DFT results

We ran MACE-MPA-0 (machine-learned potential) on AlCuCoRh (space group No. 216) (remark: without LO-TO splitting) and found that its highest zone-center phonon is 289 cm⁻¹.

When sodium nitrate (space group No. 155) (+4.5% shear strain between [1-100] and [0001]) is calculated with DFT (PBE) (remark: without LO-TO splitting), the highest zone-center phonon is 1342 cm⁻¹. In the lab, NaNO3 (R-3c) shows a highest zone-centre phonon of 1384 cm⁻¹ (powder, film, micro-Raman).

We ran PET-MAD-S 1.6 (machine-learned potential) on Zn2Ag3In3 (space group P-6m2) (remark: without LO-TO splitting) and found that its highest zone-center phonon is 166 cm⁻¹.

When ordered Sc0.5In0.5N (space group No. 123) (+1.5% uniaxial strain along [001], other dimensions held) is calculated with DFT (PBE) (remark: without LO-TO splitting), the highest zone-center phonon is 466 cm⁻¹.

When cubic cesium silver indium chloride is calculated with DFT (r2SCAN) (remark: without LO-TO splitting), the highest zone-center phonon is 283 cm⁻¹. When it is measured, the highest zone-centre phonon is 298 cm⁻¹ (powder, Raman spectroscopy).

We ran DFT (PBEsol) on ordered Mg0.5Zn0.5O (space group No. 156) (-4.5% biaxial strain in the (0001) plane) (remark: without LO-TO splitting) and found that its highest zone-center phonon is 573 cm⁻¹.

When AlLu2ScO6 (space group No. 187) is calculated with DFT (PBE) (remark: without LO-TO splitting), the highest zone-center phonon is 785 cm⁻¹.

When ordered SnTe0.5S0.5 (space group No. 123) is calculated with SCAN (remark: without LO-TO splitting), the highest zone-center phonon is 96 cm⁻¹.

We ran SevenNet-l3i5 (machine-learned potential) on Sn2LuKO6 (space group No. 38) (remark: without LO-TO splitting) and found that its highest zone-center phonon is 705 cm⁻¹.

When SrCd2S3 (space group Cmmm) is calculated with WC (remark: without LO-TO splitting), the highest zone-center phonon is 301 cm⁻¹.

When Sn2PbBaO6 (space group No. 38) is calculated with PET-OMAD-S+D3(BJ) (machine-learned potential) (remark: without LO-TO splitting), the highest zone-center phonon is 705 cm⁻¹.

We ran DFT (LDA) on Ta2MoHg (space group Fm-3m) (at 4 GPa) (remark: without LO-TO splitting) and found that its highest zone-center phonon is 195 cm⁻¹.

We ran DFT (PBEsol) on kotulskite (palladium monotelluride) (space group No. 194) (remark: without LO-TO splitting) and found that its highest zone-center phonon is 186 cm⁻¹.

We ran PET-OMat-S (machine-learned potential) on trigonal selenium (remark: without LO-TO splitting) and found that its highest zone-center phonon is 226 cm⁻¹. Experiment gives Se (P3221) a highest zone-centre phonon of 233 cm⁻¹ (trigonal, vibrational spectroscopy).

We ran DFT (PBE) on LaCsS2 (space group No. 166) (remark: without LO-TO splitting) and found that its highest zone-center phonon is 235 cm⁻¹.

We ran PET-MAD-S 1.6 (machine-learned potential) on a 2D slab of ordered In0.5Ga0.5S (remark: without LO-TO splitting) and found that its highest zone-center phonon is 332 cm⁻¹.